Computed values

- Sr2Pd2Al (space group No. 43): r²SCAN V/N 24.7 Å³ per atom [experiment: volume = 24.52 Å³/atom (293 K, diffraction)]
- SrPa2O6 (space group P-31m): r²SCAN V/N 17.0 Å³ per atom
- defect chalcopyrite HgIn2Te4 (space group I-4): r2SCAN+rVV10 V/N 35.1 Å³ per atom [experiment: volume = 33.81 Å³/atom (diffraction)]
- Y2Pd2Pb (space group No. 127): PBEsol V/N 21.8 Å³ per atom [experiment: volume = 21.95 Å³/atom (diffraction)]